Computed values

We ran PBEsol on Ge5SiN8 (F-43m) (+4.5% uniaxial strain along [111]) and found that its mean atomic volume is 10.0 Å3/atom.

As measured, MgZnO2 (alloy, P63mc) has a band gap of 4.5 eV (film). When MgZnO<sub>2</sub> (#156) ((0001) biaxial strain, ε = -1%) is calculated with HSE06@PBE, the theoretical band gap is 3.48 eV.

We ran PBE on Ge3Si3N8 (P-6) and found that its cell length a is 7.886 Å, its unit-cell edge length c is 3.015 Å, its density is 4.236 g/cm3, its avg. NN distance r<sub>NN</sub> is 1.775 Å, its shortest bond length from N to its first coordination sphere is 1.742 Å and its longest center-to-vertex distance in the N coordination polyhedron is 1.869 Å.

In experiments on Cu3Sn (Cmcm), the volume is 14.29 Å³/atom (293 K, diffraction). We ran PET-OMat-S (machine-learned potential) on Cu<sub>3</sub>Sn (#194) and found that its mean atomic volume is 14.5 Å3/atom.

When LiBaAs (#187) is calculated with HSE06, the theoretical band gap is 1.23 eV.

We ran PBEsol on TiAs (#225) and found that its density is 6.056 g/cm3, its avg. NN distance r<sub>NN</sub> is 2.563 Å, its cell length a is 5.126 Å and its average distance from the As site to its 6 nearest neighbors is 2.563 Å.

We ran MACE-MPA-0 (machine-learned potential) on Pb<sub>2</sub>RuNbO<sub>6</sub> (#127) and found that its v<sub>t</sub> (polycrystal) is 2.411 km s⁻¹ and its elastic Debye temperature θ<sub>D</sub> is 338.9 K.

When Li<sub>6</sub>CoSn<sub>2</sub> (#189) (fixed Li<sub>6</sub>CoBi<sub>2</sub> cell) is calculated with LDA (remark: doubtful), the mean density of states in a window of roughly ±0.2 eV centred on E<sub>F</sub> is 0.827 states/eV per atom.

We ran RPBE on NiCu<sub>3</sub>As<sub>2</sub> (#115) (fixed PtCu<sub>3</sub>As<sub>2</sub> cell) and found that its mean density of states in a window of roughly ±0.2 eV centred on E<sub>F</sub> is 0.435 states/eV per atom.

We ran PBE on Co<sub>3</sub>Ag<sub>2</sub>B<sub>2</sub> (#55) and found that its cell length a is 6.356 Å, its b-axis lattice constant is 8.879 Å and its unit-cell edge length c is 2.681 Å.

We ran PBE+D3(BJ) on Ba<sub>3</sub>SrSn<sub>4</sub>O<sub>12</sub> (#25) and found that its theoretical lowest direct bandgap is 1.137 eV.

We ran r²SCAN on Al<sub>4</sub>PAs<sub>3</sub> (#25) ((001) biaxial strain, ε = -0.8%) (remark: doubtful) and found that its hole conductivity effective mass (directional harmonic mean) is 0.294 m_0.

We ran rev-vdW-DF2 on 1T-HfSe<sub>2</sub> (#164) and found that its mean atomic volume is 25.2 Å3/atom.

When SbNbTe<sub>5</sub> (#6) is calculated with PBEsol (remark: doubtful), the average electron effective mass is 4.51 m_0.

When InAlP<sub>2</sub> (#115) (ε_[001] = -1%, uniaxial) is calculated with PBE, the hole conductivity effective mass (directional harmonic mean) is 0.246 m_0, the strain-induced change in total energy is 0.505 meV atom⁻¹ and the uniaxial tensile stress (negative in compression) is -0.659 GPa.

We ran PBE on Ba<sub>2</sub>ZrTiO<sub>6</sub> (#38) and found that its ΔH<sub>f</sub> is -3.19 eV atom⁻¹.

We ran LAK on CoPtPdNi (Pmmm) and found that its magnetic moment per atom is 0.98 μB/atom.

We ran PBEsol on cubic Mn3Ga (Fm-3m) (+1.5% uniaxial strain along [110]) and found that its mean atomic volume is 11.6 Å3/atom.

We ran LDA on BaRuBi<sub>2</sub> (#139) (remark: doubtful) and found that its mean density of states in a window of roughly ±0.2 eV centred on E<sub>F</sub> is 0.462 states/eV per atom.

We ran BLYP on AgCuAl<sub>2</sub> (#187) ((10-10) biaxial strain, ε = +1%) and found that its theoretical band gap is 0.00 eV.

When Rb<sub>2</sub>WCl<sub>3</sub>I<sub>3</sub> (#160) is calculated with PBE, the mean density of states in a window of roughly ±0.2 eV centred on E<sub>F</sub> is 1.153 states/eV per atom.

When Ga4Al4NP7 (Cm) (+1.2% shear strain between [001] and [010]) is calculated with HSE06@PBE, the theoretical band gap is 0.90 eV.

We ran LDA on TiTe2 (Fd-3m) and found that its mean density of states in a window of roughly ±0.4 eV centred on E<sub>F</sub> is 0.518 states/eV per atom.

We ran MACE-MPA-0 (machine-learned potential) on SnGe<sub>2</sub>O<sub>6</sub> (#5) ((010) biaxial strain, ε = -2%) and found that its strain-induced change in total energy is 2.908 meV atom⁻¹ and its half-trace of the in-plane stress tensor (compression negative) is -1.557 GPa.